[BEEF-vdW] PbSi4C (P3m1): theoretical VBM–CBM gap = 0.0 eV
[AM05] Mg2LaTaO6 (R-3) (remark: doubtful): harmonic mean of the directional hole effective masses = 2.580 m0
[PBEsol] LuTe (P6₃/mmc) (remark: doubtful): density of states within about 0.2 eV of the Fermi energy = 0.364 states/eV per atom
[r2SCAN] Cd₂Nb₂O₇ (C2/m): formation energy from the elements = -2.4 eV/atom
[BEEF-vdW] GePtRu₃Si₂Zr₂ (Amm2) (remark: doubtful: the average over energy may be far from the value at the Fermi level itself, and can even change the other way): density of states within about 0.2 eV of the Fermi energy = 0.638 states/eV per atom
[HSE06] As₂Cd (I4₁22), -1.6% isotropic strain within the (100) plane: theoretical VBM–CBM gap = 0.9 eV [observed: unstrained As2Cd (I4122): band gap = 1.0 eV (298 K)]
[HSE06] Y3IrCuNiAl3 (P-62m) (remark: doubtful: it includes the strain energy of another functional's geometry): formation energy from the elements = -0.7 eV/atom
[GAM] BaVCl6 (R-3): total magnetic moment per atom = 0.1 μ_B/atom
[PBEsol] Hf₄MnPd₃ (P4/mmm): density of states within about 0.2 eV of the Fermi energy = 0.792 states/eV per atom
[r2SCAN+D3(BJ)] CH₈N₄O₄S (P1̄), external pressure of 0.5 GPa: maximum first-shell H–neighbour separation r_max = 1.050 angstrom, dilatation ΔV/V = -3.344 %
[PBEsol] Fe₂NiRu₆Sc₃ (R3̄m): density = 8.444 g cm⁻³, nearest-neighbor distance averaged over all atoms = 2.579 angstrom, unit-cell parameter a = 5.038 angstrom, unit cell dimension c = 24.47 angstrom, ⟨d⟩ from the Ru site to its 7 NNs = 2.512 angstrom
[PET-OMat-S (machine-learned potential)] Cu₃Ge₆LiNa₂ (R32): formation energy from the elements = 0.1 eV/atom
[PBEsol] CuS₂Sb (Pnma), external pressure of 3 GPa: harmonic mean of the directional hole effective masses = 2.077 m0, median optical transition energy E_med = 2.813 eV
[r2SCAN] As₂Au₂BaCd (P3̄m1): mean atomic volume = 23 Å³/atom
[PBEsol] B₂GaN₂P (P3m1) (remark: doubtful: the gap is so narrow that the bands may be inverted): conduction-band effective mass = 0.35 m0
[AM05] Au₂SbSn (P6̄m2) (remark: doubtful): average Fermi velocity = 8.224 10⁵ m/s
[PBEsol] NiV₅ (P6₃/mmc), under +5.4% shear between [11̄00] and [0001]: density of states within about 0.4 eV of the Fermi energy = 1.188 states/eV per atom, strain energy = 8.236 meV/atom, τ_shear = 3.863 GPa
[r2SCAN+SOC] CdHgSe₂ (R3̄m) (remark: doubtful: it includes the strain energy of another functional's geometry): energy relative to the ordered P4/mmm structure = 19.68 meV/atom
[r2SCAN] Mg2AlNbO6 (Fm-3m) (remark: doubtful): harmonic mean of the directional hole effective masses = 1.380 m0
[rev-vdW-DF2] MoS₄Ta (P6̄m2), uniaxial strain ∥ [0001]: -1%: mean atomic volume = 18 Å³/atom
[r2SCAN] Sb₂U (Pa3̄): formation energy from the elements = -0.1 eV/atom [observed: Sb2U (P4/nmm): formation enthalpy = -176 kJ/mol, or -0.607 eV per atom (at 298 K, from a table of recommended values)]
[SevenNet-l3i5+D3(BJ) (machine-learned potential)] Cl₄FNa₅ (I4/mmm): polycrystalline shear modulus in the Voigt-Reuss-Hill approximation = 12.38 GPa, isotropic Young's modulus in the Voigt–Reuss–Hill (VRH) scheme = 32.11 GPa, C11 = 38.84 GPa, C12 = 24.31 GPa, C13 = 10.55 GPa, C33 = 70.64 GPa
[PET-OMat-S+D3(BJ) (machine-learned potential)] AlGaIn₂N₄ (Amm2), uniaxial strain ∥ [100]: +1%: mean atomic volume = 13 Å³/atom
[PBEsol] Ca₄O₁₀Zr₃ (I4/mmm), external pressure of 6 GPa: mean atomic volume = 13 Å³/atom